{"compound": "Cs2RuCl2Br4", "space_group": "I4/mmm", "method": "hybrid DFT (HSE06)", "net moment [μB per atom]": 0.2}
{"compound": "rutile VO2", "space_group": "P42/mnm", "method": "MS-B86bl", "net moment [μB per atom]": 0.3}
{"compound": "Y3Zn2Ga", "space_group": "P-3m1", "system": "+0.8% biaxial strain in the (0001) plane", "method": "rMS-RPBEl", "density of states within about 0.2 eV of the Fermi level [states/eV per atom]": 0.813}
{"compound": "Cu2Se4Tl2Zr", "space_group": "C2/m, no. 12", "system": "+1% (001) biaxial strain, out-of-plane dimension fixed", "method": "hybrid DFT (HSE06)", "calculated smallest direct gap [eV]": 1.012}
{"compound": "CoV3P4", "space_group": "Pm", "method": "HISS", "calculated band gap [eV]": 0.0}
{"compound": "RuCu2", "space_group": "Cmcm", "method": "DFT (PBEsol)", "elastic Debye temperature [K]": 357.5}
{"compound": "BCNb4Si2", "space_group": "P312, no. 149", "method": "DFT (PBEsol)", "density of states within about 0.4 eV of the Fermi level [states/eV per atom]": 0.390}
{"compound": "AgAl2LiSe8Sn2", "space_group": "Imm2, no. 44", "system": "uniaxial strain ∥ [001]: +1.5%, transverse dimensions constant", "method": "DFT (r2SCAN)", "mean distance to the nearest neighbour [Å]": 2.596, "shortest distance from Ag to its first shell of neighbours [Å]": 2.568, "longest distance from Ag to its first shell of neighbours [Å]": 2.627}
{"compound": "CoTi7", "space_group": "Im-3m, no. 229", "method": "PET-OMat-S (machine-learned potential)", "remark": "without LO-TO splitting", "top optical phonon [cm⁻¹]": 245}
{"compound": "Ca2GeMg2Si", "space_group": "Cm, no. 8", "method": "MACE-MPA-0 (machine-learned potential)", "shear modulus (Hill average) [GPa]": 36.17, "Young's modulus (Hill average) [GPa]": 87.64, "highest zone-centre vibration of the computed cell [cm⁻¹]": 263.4, "energy relative to the Pmc21 order [meV/atom]": -0.231, "Poisson's ratio (Hill average)": 0.212, "longitudinal speed of sound in a polycrystal [km/s]": 5.997}
{"compound": "NaCl-type GaTe", "system": "+1.5% uniaxial deformation along [001]", "method": "DFT-LDA", "volume [Å³ per atom]": 24, "measured": "unstrained GaTe (C2/m): volume = 29.94 Å³/atom (diffraction)"}
{"compound": "CsRb2I3Br6", "space_group": "C2/m", "method": "hybrid DFT (HSE06)", "volume [Å³ per atom]": 41}
{"compound": "B2Mn5", "space_group": "C2/c, no. 15", "system": "+2% uniaxial deformation along [010]", "method": "DFT (PBEsol)", "density of states within about 0.4 eV of the Fermi level [states/eV per atom]": 1.083, "spin polarisation near the Fermi level [%]": 8.42, "largest spin moment on one atom [μB]": 1.075, "energy relative to the unstrained cell [meV/atom]": 2.985, "uniaxial stress, positive in tension [GPa]": 5.299}
{"compound": "O4ScY", "space_group": "Cm, no. 8", "system": "+1% (001) biaxial strain", "method": "vdW-DF3-opt1", "calculated band gap [eV]": 3.5}
{"compound": "F3In2", "space_group": "C2/m, no. 12", "method": "DSH", "calculated band gap [eV]": 2.3}
{"compound": "CrSi6V2", "space_group": "C222, no. 21", "system": "+3% (100) biaxial strain, out-of-plane dimension fixed", "method": "DFT (PBEsol)", "calculated band gap [eV]": 0.0}
{"compound": "Co6PdFe", "space_group": "Pmm2", "method": "PET-OMat-S (machine-learned potential)", "volume [Å³ per atom]": 11}
{"compound": "Ga4S4SeTe", "space_group": "C2/m", "system": "at 3 GPa", "method": "DFT (PBEsol)", "calculated band gap [eV]": 0.0}
{"compound": "Fe6Si3N2", "space_group": "R-3m", "system": "at 6 GPa", "method": "DFT (PBEsol)", "lattice constant a [Å]": 3.380, "lattice constant c [Å]": 36.97, "density [g/cm³]": 6.094, "mean distance to the nearest neighbour [Å]": 1.899, "mean distance from the Si site to its first shell of neighbours [Å]": 2.242}
{"compound": "CdHg3S2Se2", "space_group": "Cmm2, no. 35", "method": "DFT (r2SCAN)", "volume [Å³ per atom]": 28}
{"compound": "Mo4V3", "space_group": "I4/mmm, no. 139", "system": "+1.5% (110) biaxial strain", "method": "optB88-vdW", "calculated band gap [eV]": 0.0}
{"compound": "As3B3InSb", "space_group": "P1, no. 1", "method": "PET-OMat-S (machine-learned potential)", "volume [Å³ per atom]": 18}
{"compound": "Co3Ta", "space_group": "Pmmn, no. 59", "method": "hybrid DFT (HSE06)", "density of states within about 0.2 eV of the Fermi level [states/eV per atom]": 0.411, "spin polarisation near the Fermi level [%]": -27.12, "largest spin moment on one atom [μB]": 1.855}
{"compound": "CuMgSTe", "space_group": "P4/mmm, no. 123", "system": "external pressure of 4.5 GPa", "method": "AM05", "volume [Å³ per atom]": 19}